DFT results

[DFT-PBE] ZrTa2C3 (P2/m): electronic DOS in a window of about ±0.4 eV centered on the Fermi energy = 0.292 states/eV per atom
[PBE+SOC] SrSnSb (No. 146): electronic DOS in a window of about ±0.4 eV centered on the Fermi energy = 0.413 states/eV per atom
[DFT (LDA)] Sr₃Fe₂O₅Br₂ (No. 139), [001] axis strained by +2.25%, remaining dimensions unchanged: electronic DOS in a window of about ±0.4 eV centered on the Fermi energy = 0.357 states/eV per atom, degree of spin polarisation around EF = -25.90 %, largest atomic spin magnetic moment = 3.204 μB; vs experiment: Sr3Fe2O5Br2 (I4/mmm): ordered moment 4.07 μB (for Fe, at 2 K, by neutron diffraction, on a powder)
[DFT-PBEsol] LuLa₄Sc₃Si₄ (No. 12), +0.5% uniaxial deformation along [001]: electronic DOS in a window of about ±0.4 eV centered on the Fermi energy = 1.092 states/eV per atom, E(ε) − E(0) = 0.194 meV/atom, σ_uniaxial (tensile > 0) = 0.568 GPa
[rSCAN] Fe₅CdO₈ (No. 216): electronic DOS in a window of about ±0.4 eV centered on the Fermi energy = 0.317 states/eV per atom, degree of spin polarisation around EF = -64.28 %, largest atomic spin magnetic moment = 3.944 μB
[DFT (LDA)] TaHfW₂N₄ (No. 25), Pmm2 site ordering, fraction of unlike pairs = 22%: electronic DOS in a window of about ±0.4 eV centered on the Fermi energy = 0.259 states/eV per atom, relative energy vs. the Pmm2 ordering with 44% heteroatomic pairs = 51.25 meV/atom
[revTPSS] HfZr2N3 (P-3m1): electronic DOS in a window of about ±0.4 eV centered on the Fermi energy = 0.322 states/eV per atom
[r2SCAN+rVV10] Ag₂Nb₃S₆Te (No. 38): electronic DOS in a window of about ±0.4 eV centered on the Fermi energy = 0.364 states/eV per atom
[DFT-PBE] Co₄S₅F₃ (No. 44): electronic DOS in a window of about ±0.4 eV centered on the Fermi energy = 0.642 states/eV per atom, degree of spin polarisation around EF = 3.28 %, largest atomic spin magnetic moment = 1.418 μB
[DFT-r2SCAN] Ta₂NbCo₉ (No. 164), +3% uniaxial deformation along [11-20]: electronic DOS in a window of about ±0.4 eV centered on the Fermi energy = 0.867 states/eV per atom, E(ε) − E(0) = 11.66 meV/atom, σ_uniaxial (tensile > 0) = 10.41 GPa
[DFT-PBEsol] NiAg₁₁Sn₃Sb (No. 6), -3% biaxial strain in (100), no Poisson relaxation: electronic DOS in a window of about ±0.4 eV centered on the Fermi energy = 0.297 states/eV per atom, E(ε) − E(0) = 25.52 meV/atom, ⟨σ∥⟩ (tension positive) = -8.361 GPa
[DFT-PBEsol] TiVO₄ (No. 7): electronic DOS in a window of about ±0.4 eV centered on the Fermi energy = 0.382 states/eV per atom, largest atomic spin magnetic moment = 0.921 μB
[DFT-PBE] SnHf₃Ge₄ (No. 156): electronic DOS in a window of about ±0.4 eV centered on the Fermi energy = 0.556 states/eV per atom
[DFT-PBEsol] TaNbC2 (P-6), +2.25% uniaxial strain along [0001]: electronic DOS in a window of about ±0.4 eV centered on the Fermi energy = 0.543 states/eV per atom
[DFT-PBE] CoPt₃Si₈ (No. 65), [001] axis strained by +3%, remaining dimensions unchanged: electronic DOS in a window of about ±0.4 eV centered on the Fermi energy = 0.222 states/eV per atom, σ_uniaxial (tensile > 0) = 6.066 GPa
[LAK] Pd₃Cd₇ (No. 229): electronic DOS in a window of about ±0.4 eV centered on the Fermi energy = 0.361 states/eV per atom